Crystal	Symmetry	Case	Method	Result	measured
GaAs, doped with 10^15.4 cm⁻³ Be, grown at 625 °C with anion share 0.5 and 10^−1 bar of hydrogen, annealed at 450 °C	-	-	VASP (PBEsol with hybrid band edges)	common logarithm of the number of holes per cubic centimeter 15.40; base-10 logarithm of the compensating charge per cubic centimeter 12.21; supersaturation in energy terms -1.43 eV	-
Pb$_2$Sn(PO$_4$)$_2$	C2/c	-	HSE06 hybrid DFT	theoretical E$_g$^dir 4.20 eV	-
Al$_2$Se$_3$ (aluminum selenide)	Cc	nonmagnetic calculation	HSE06+D3	formation energy from the elements -0.96 eV atom⁻¹	Al2Se3 (Cc): formation enthalpy -566.8 kJ/mol (powder, 298 K, tabulated standard enthalpy of formation)
W$_2$CO$_2$	R$\bar{3}$m	(0001) surface plane	r2SCAN meta-GGA	work function Φ 7.06 eV	-
Li5AlO4	Ccc2	-	r2SCAN meta-GGA	mass per unit volume 2.27 g/cm³; E$_{hull}$ (compound itself excluded from the hull) 39 meV per atom; crystal binding energy relative to isolated atoms 4.63 eV atom⁻¹	Li5AlO4 (phase not stated): density 2.22 g/cm³
MnP-type cobalt arsenide	-	-	r2SCAN meta-GGA	formation energy from the elements -0.19 eV atom⁻¹	formation enthalpy -40.6 kJ/mol (298.15 K)
Sr3AsN	Pnma	(100) surface	r²SCAN+rVV10	IP 1.84 eV	-
ThRuZn	Pnma	(210) surface	PET-MAD	non-dissociative CH$_4$ adsorption energy for structures optimised and evaluated with a machine-learning interatomic potential -0.22 eV	-
WO2I2	Imm2	-	r2SCAN meta-GGA	mass per unit volume 6.16 g/cm³; E$_{hull}$ (compound itself excluded from the hull) -28 meV per atom; crystal binding energy relative to isolated atoms 4.57 eV atom⁻¹	WO2I2 (phase not stated): density 6.39 g/cm³
HfO2: polar orthorhombic HfO2 with 1 La, 1 O, 1 Y and 2 H added, and 2 Hf removed, in charge state −2, structure 31872a	-	-	our DFT code (PBEsol)	total energy change from the initial state -1.66 eV	-
ThSn$_3$N	R$\bar{3}$m	-	r2SCAN meta-GGA	cell volume per atom 25.4 Å³/atom	-
lakargiite (calcium zirconate)	-	(101) surface plane	r²SCAN+rVV10	specific surface energy 1.54 J/m²	-